Computed values

LiGaSe2 (Cm)
functional: DFT (PBEsol)
density: 4.212 g/cm3
avg. NN distance rNN: 2.384 Å
mean interatomic distance between selenium and its 4 nearest neighbouring atoms: 2.473 Å
experiment: LiGaSe2 (Pna21): density = 4.24 g/cm³ (single crystal, calculated from X-ray cell)

Hf3ZrS8 (P1)
functional: DFT (PBEsol)
density: 6.361 g/cm3
avg. NN distance rNN: 2.507 Å
a: 5.987 Å
b: 6.078 Å
unit cell dimension c: 6.335 Å
mean interatomic distance between zirconium and its 7 nearest neighbouring atoms: 2.605 Å

SrCaCrReO6 (F-43m)
functional: DFT (PBE)
remark: doubtful
density: 6.460 g/cm3
avg. NN distance rNN: 2.110 Å
a: 7.802 Å
mean interatomic distance between strontium and its 12 nearest neighbouring atoms: 2.758 Å
mean interatomic distance between calcium and its 12 nearest neighbouring atoms: 2.758 Å

SnGe5C6 (Cm)
functional: r2SCAN meta-GGA
density: 6.078 g/cm3
avg. NN distance rNN: 1.986 Å
a: 17.10 Å
b: 3.289 Å
unit cell dimension c: 5.706 Å
conventional-cell β: 109.4 °

ilmenite-type MgSnO3 (R-3)
functional: DFT (PBEsol)
density: 5.592 g/cm3
avg. NN distance rNN: 2.045 Å
a: 5.279 Å
unit cell dimension c: 14.10 Å
mean interatomic distance between tin and its 6 nearest neighbouring atoms: 2.090 Å
experiment: a = 5.234 Å (rhombohedral)

Cd3Hg3S3TeSe2 (P31m)
functional: DFT (PBE)
density: 6.250 g/cm3
avg. NN distance rNN: 2.633 Å
a: 7.535 Å
unit cell dimension c: 7.137 Å
mean interatomic distance between selenium and its 4 nearest neighbouring atoms: 2.685 Å
mean interatomic distance between tellurium and its 4 nearest neighbouring atoms: 2.827 Å

NaTaO3 (R3c)
functional: DFT (PBEsol)
density: 7.039 g/cm3
avg. NN distance rNN: 2.050 Å
a: 5.499 Å
unit cell dimension c: 13.62 Å
mean interatomic distance between sodium and its 6 nearest neighbouring atoms: 2.558 Å
experiment: NaTaO3 (Pnma): density = 7.127 g/cm³ (single crystal)

KInTe2 (I4/mcm)
functional: DFT (PBEsol)
density: 5.097 g/cm3
avg. NN distance rNN: 3.028 Å
a: 8.561 Å
unit cell dimension c: 7.274 Å
mean interatomic distance between indium and its 4 nearest neighbouring atoms: 2.826 Å
experiment: a = 8.598, c = 7.312 Å (296 K, diffraction)

Na4MgInPb2 (P-6m2)
functional: DFT (PBE)
density: 4.378 g/cm3
avg. NN distance rNN: 3.197 Å
mean interatomic distance between magnesium and its 3 nearest neighbouring atoms: 3.040 Å
mean interatomic distance between indium and its 3 nearest neighbouring atoms: 3.040 Å

Ba4Zr2HfTiO12 (I4mm)
functional: r2SCAN meta-GGA
density: 6.708 g/cm3
avg. NN distance rNN: 2.216 Å
a: 8.284 Å
unit cell dimension c: 8.298 Å
mean interatomic distance between titanium and its 5 nearest neighbouring atoms: 2.001 Å
mean interatomic distance between hafnium and its 5 nearest neighbouring atoms: 2.064 Å

Ge2SbGaTe2Se3 (P3m1)
functional: rVV10
density: 5.691 g/cm3
avg. NN distance rNN: 2.846 Å
a: 4.130 Å
unit cell dimension c: 16.37 Å
mean interatomic distance between tellurium and its 3 nearest neighbouring atoms: 2.876 Å
mean interatomic distance between selenium and its 3 nearest neighbouring atoms: 2.852 Å

BaSrZrRuO6 (Cm)
functional: DFT (PBE)
density: 6.163 g/cm3
avg. NN distance rNN: 2.172 Å
a: 10.80 Å
b: 3.275 Å
unit cell dimension c: 7.822 Å
conventional-cell β: 90.46 °

SiGe7 (P-43m)
functional: DFT (PBEsol)
density: 4.932 g/cm3
avg. NN distance rNN: 2.434 Å
a: 5.653 Å
mean interatomic distance between silicon and its 4 nearest neighbouring atoms: 2.420 Å
mean interatomic distance between germanium and its 4 nearest neighbouring atoms: 2.452 Å

ScTiBiAlO6 (R3)
functional: DFT (PBEsol)
density: 6.246 g/cm3
avg. NN distance rNN: 1.979 Å
a: 5.380 Å
unit cell dimension c: 13.51 Å
mean interatomic distance between scandium and its 6 nearest neighbouring atoms: 2.127 Å
mean interatomic distance between titanium and its 6 nearest neighbouring atoms: 2.027 Å

Cd6Te3SSe2 (Cm)
functional: r2SCAN meta-GGA
density: 5.521 g/cm3
avg. NN distance rNN: 2.669 Å
a: 16.50 Å
b: 4.463 Å
unit cell dimension c: 10.58 Å
conventional-cell β: 105.6 °

ZrB2 (Cmmm)
functional: DFT (PBE)
density: 6.071 g/cm3
avg. NN distance rNN: 2.070 Å
mean interatomic distance between zirconium and its 12 nearest neighbouring atoms: 2.548 Å
experiment: ZrB2 (AlB2 type, P6/mmm): density = 6.09 g/cm³ (X-ray density)

WMoIrCo4Cu (Pm)
functional: r2SCAN meta-GGA
density: 13.25 g/cm3
avg. NN distance rNN: 2.501 Å
a: 5.149 Å
b: 4.162 Å
unit cell dimension c: 5.180 Å
conventional-cell β: 119.5 °

Mg3CdO4 (P3m1)
functional: DFT (PBEsol)
density: 4.002 g/cm3
avg. NN distance rNN: 1.995 Å
a: 3.336 Å
unit cell dimension c: 10.73 Å
mean interatomic distance between cadmium and its 4 nearest neighbouring atoms: 2.165 Å
mean interatomic distance between magnesium and its 4 nearest neighbouring atoms: 1.995 Å

YTaSe5S (Pm)
functional: r2SCAN+D3(BJ)
density: 6.221 g/cm3
avg. NN distance rNN: 2.495 Å
a: 5.363 Å
b: 3.659 Å
unit cell dimension c: 9.548 Å
conventional-cell β: 96.98 °

CdHg3I3Br5 (Pmm2)
functional: PBE+D3(BJ)
density: 5.767 g/cm3
avg. NN distance rNN: 2.706 Å
a: 4.309 Å
b: 8.508 Å
unit cell dimension c: 11.74 Å
mean interatomic distance between iodine and its 2 nearest neighbouring atoms: 2.799 Å

Mn2Fe2Pt5Ni7 (P2)
functional: DFT (PBEsol)
density: 13.49 g/cm3
avg. NN distance rNN: 2.533 Å
a: 5.181 Å
b: 7.362 Å
unit cell dimension c: 5.188 Å
conventional-cell β: 91.15 °

GaAlAsP (Pm)
functional: DFT (PBEsol)
density: 3.911 g/cm3
avg. NN distance rNN: 2.392 Å
a: 5.558 Å
b: 3.933 Å
unit cell dimension c: 7.870 Å
conventional-cell β: 90.01 °

MgCdS2 (P4/mmm)
functional: DFT (PBE)
density: 4.267 g/cm3
avg. NN distance rNN: 2.693 Å
mean interatomic distance between cadmium and its 6 nearest neighbouring atoms: 2.693 Å
mean interatomic distance between magnesium and its 6 nearest neighbouring atoms: 2.693 Å

NbC (Immm)
functional: DFT (PBEsol)
density: 7.918 g/cm3
avg. NN distance rNN: 2.223 Å
mean interatomic distance between niobium and its 6 nearest neighbouring atoms: 2.224 Å
experiment: NbC (face-centred cubic, Fm-3m): density = 7.85 g/cm³